Computed values

In3SbBi2 (space group Pmm2), -1% biaxial strain in the (001) plane; GGA-PBEsol (remark: doubtful); DOS near E_F (about ±0.4 eV) 0.270 states/eV per atom
In3NPAs (space group P3m1, trigonal); PET-OMAD-S (machine-learned potential) (remark: without LO-TO splitting); top zone-centre optical mode 483 cm⁻¹
YLuAl2O6 (space group I-42m, tetragonal), at 20 GPa; PET-OMat-S (machine-learned potential) (remark: without LO-TO splitting); top zone-centre optical mode 874 cm⁻¹
CdZnSiO4 (space group Imma, orthorhombic); GGA-PBEsol (remark: doubtful); hole effective mass (harmonic mean over directions) 1.502 m_0
1T-hafnium(IV) sulfide (space group P-3m1, trigonal), -1.5% biaxial strain in the (0001) plane; DFT-LDA; theoretical electronic band gap 0.47 eV; vs expt.: unstrained HfS2 (1T octahedral layered, P-3m1): band gap = 1.96 eV
Na2Co2Nb4O13 (space group C2/m, monoclinic); r²SCAN; largest local magnetic moment (spin contribution) 2.680 μ_B
ordered W0.5Mo0.5Se0.75Te1.25 (space group P3m1, trigonal), -1% uniaxial strain along [0001]; rev-vdW-DF2 (remark: doubtful); hole effective mass (harmonic mean over directions) 0.726 m_0
Hf2TaTiO8 (space group Pm, monoclinic); GGA-PBEsol; ρ 9.113 g cm⁻³; mean nearest-neighbor separation 2.022 angstrom; unit-cell edge length a 5.298 angstrom; b lattice parameter 3.345 angstrom; lattice parameter c 7.604 angstrom; conventional unit cell angle β 105.2 deg
InBSb2 (space group R3m, rhombohedral), at 3 GPa; r²SCAN; volume per atom 25.0 Å3/atom
cubic aluminum monophosphide; GFN1-xTB (tight binding); volume per atom 21.5 Å3/atom
ScCl (scandium(I) chloride) (space group R-3m, rhombohedral); r²SCAN+D3(BJ); volume per atom 23.2 Å3/atom
Ga2NP (space group P3m1), +1% biaxial strain in the (0001) plane; PET-OMAD-S (machine-learned potential); strain energy 1.966 meV atom⁻¹; mean in-plane stress σ_∥ (positive = tensile) 2.100 GPa
Ag2HN (space group R3m); r²SCAN; ΔH_f 0.64 eV atom⁻¹
Li2AsBiO6 (space group R3, rhombohedral); r²SCAN+rVV10; electron effective mass 0.51 m_0
La2AlNiO6 (space group P4/mmm, tetragonal), +1% biaxial strain in the (001) plane; GGA-PBEsol (remark: doubtful); DOS near E_F (about ±0.2 eV) 0.098 states/eV per atom; spin polarization near E_F 0.42 %; largest local magnetic moment (spin contribution) 0.143 μ_B
L10 FeNi (space group P4/mmm, tetragonal), +2% biaxial strain in the (001) plane; GGA-PBEsol; lowest q = 0 optical phonon frequency ν_opt (minus sign if imaginary) 213.4 cm⁻¹
Ge4SSe2Te (space group Pm); HSE06@PBE; theoretical electronic band gap 1.01 eV
LiC (space group Immm, orthorhombic), -1.5% uniaxial strain along [001]; GGA-PBE; volume per atom 11.7 Å3/atom; vs expt.: unstrained LiC (Immm): volume = 11.99 Å³/atom (diffraction)
Mg3Cd3As4 (space group P-42m); PET-OMat-S (machine-learned potential); ΔH_f -0.18 eV atom⁻¹
Sc3In2N5 (space group I4/mmm), -3% biaxial strain in the (001) plane; PET-OMat-S (machine-learned potential); lowest q = 0 optical phonon frequency ν_opt (minus sign if imaginary) 84.93 cm⁻¹
InS (space group P63/mmc); rev-vdW-DF2 (remark: without LO-TO splitting); top zone-centre optical mode 285 cm⁻¹; vs expt.: InS (Pnnm): highest zone-centre phonon = 317.6 cm⁻¹ (single crystal, 300 K, Raman scattering)
CeYAl4 (space group F-43m, cubic); r²SCAN (remark: doubtful); DOS near E_F (about ±0.2 eV) 1.107 states/eV per atom
Pb3HfTi2O9 (space group P4mm, tetragonal); GGA-PBE; lowest q = 0 optical phonon frequency ν_opt (minus sign if imaginary) 28.00 cm⁻¹
ordered SrHf0.5Ti0.5O3 (space group Amm2, orthorhombic), started as Amm2; SevenNet-0 (machine-learned potential); bulk modulus 131 GPa
anti-Ruddlesden–Popper Ca4As2O (space group I4/mmm); TPSS; electron effective mass 0.27 m_0
GeSiN2O (space group Cm); HSE06@PBE; theoretical min. direct gap 4.927 eV
CdMnTe2 (space group P-3m1, trigonal); GGA-PBEsol; magnetic moment 1.13 Bohr magnetons per atom
ScBN2 (space group R-3m, rhombohedral); PET-OMat-S (machine-learned potential); volume per atom 8.4 Å3/atom
Ti2W2CN (space group I-4m2, tetragonal); GGA-PBEsol; ρ 10.97 g cm⁻³; mean nearest-neighbor separation 2.031 angstrom; unit-cell edge length a 4.205 angstrom; lattice parameter c 8.381 angstrom; mean distance between the tungsten site and the 3 closest atoms 2.070 angstrom
BiSb (bismuth antimonide) (space group R3m, rhombohedral), +4.5% uniaxial strain along [0001], other dimensions held; MACE-MPA-0 (machine-learned potential) (remark: doubtful: it relaxed to a cell whose proportions differ from the given one's by over 8%); lowest q = 0 optical phonon frequency ν_opt (minus sign if imaginary) 107.0 cm⁻¹
Sc2CaHfO6 (space group R-3, rhombohedral), at 3 GPa; r²SCAN+rVV10; volume per atom 12.9 Å3/atom
Ga5AlP6 (space group Cm), +1.5% shear strain between [001] and [010]; HSE06@PBE; theoretical min. direct gap 2.374 eV